{"compound": "caesium lead bromide", "space_group": "#140", "method": "PBE0-1/3", "calculated smallest valence-to-conduction band gap at the same k-point [eV]": 3.584}
{"compound": "RbBaCl₃", "space_group": "#148", "method": "evGW0@r2SCAN", "calculated smallest valence-to-conduction band gap at the same k-point [eV]": 8.156}
{"compound": "BaTi2O5", "space_group": "Pnma", "system": "+0.75% biaxial strain in the (100) plane", "method": "GW (G₀W₀@r2SCAN)", "calculated smallest valence-to-conduction band gap at the same k-point [eV]": 5.026}
{"compound": "Li₂AgF₃", "space_group": "#164", "system": "under 4.5 GPa", "method": "EV93", "calculated smallest valence-to-conduction band gap at the same k-point [eV]": 2.872}
{"compound": "Al7P6Sb", "space_group": "Cm", "system": "-0.75% uniaxial strain along [010]", "method": "DFT (PBEsol)", "calculated smallest valence-to-conduction band gap at the same k-point [eV]": 0.411}
{"compound": "α-elemental nitrogen", "space_group": "#205", "system": "relaxed from P213", "lab value": "N2 (Pa-3): optical gap 8.5 eV (film, 6 K, VUV absorption)", "method": "DSH", "calculated smallest valence-to-conduction band gap at the same k-point [eV]": 15.09}
{"compound": "Na2SrBe2F8", "space_group": "R-3m", "method": "DD-PBE0", "calculated smallest valence-to-conduction band gap at the same k-point [eV]": 13.01}
{"compound": "InAl₄AsSb₄", "space_group": "#44", "system": "fixed GaAl₄AsSb₄ cell", "method": "hybrid DFT (HSE06)", "calculated smallest valence-to-conduction band gap at the same k-point [eV]": 1.862}